Calculated properties

With PBEsol, we obtain for ZnIn2SiO6 in R-3, rhombohedral a mean atomic volume of 10.5 A^3/atom.

With MACE-MPA-0 (machine-learned potential), we obtain for ordered BeZn0.5Cd0.5O2 in Pm, monoclinic (-1.5% [100] uniaxial strain) a mean atomic volume of 10.1 A^3/atom.

Calculations on BiSbTe3 in P21/m with LDA yield a mean atomic volume of 32.4 A^3/atom.

Calculations on TiSiO4 in P2/c (at 4 GPa) with rigid-ion Morse (force field) yield a mean atomic volume of 10.0 A^3/atom.

Calculations on CeRuPO in P4/nmm, tetragonal (pressurized to 20 GPa) with r²SCAN+rVV10 (remark: doubtful) yield a mean atomic volume of 14.1 A^3/atom.

Calculations on ordered W0.5Mo0.5N in Pmm2, orthorhombic (+1.5% [100] uniaxial strain) with PET-OMAD-S (machine-learned potential) yield a mean atomic volume of 10.1 A^3/atom.

Calculations on TaSiCSn in Pmm2, orthorhombic (ε_biax = -2.4% in the (001) plane) with PET-OMat-S (machine-learned potential) yield a mean atomic volume of 16.5 A^3/atom.

With PBEsol, we obtain for Ag4In in P-6m2, hexagonal (ε_biax = +1.2% in the (0001) plane) a mean atomic volume of 18.2 A^3/atom.

Calculations on monoclinic Ba2BiTaO6 with PBE yield a mean atomic volume of 16.1 A^3/atom.

Calculations on cubic perovskite strontium stannate with PBEsol yield a mean atomic volume of 13.4 A^3/atom. Experiment gives SrSnO3 (Pnma) a volume of 13.07 Å³/atom (diffraction).

With PBE, we obtain for CaSb2TiS6 in R3, rhombohedral a mean atomic volume of 24.2 A^3/atom.

Calculations on WTiO4 in P-42_1m, tetragonal (ε_biax = +4.5% in the (001) plane) with CHGNet 0.3.0 (machine-learned potential) (remark: doubtful: it relaxed to a cell whose proportions differ from the given one's by over 8%) yield a mean atomic volume of 12.0 A^3/atom.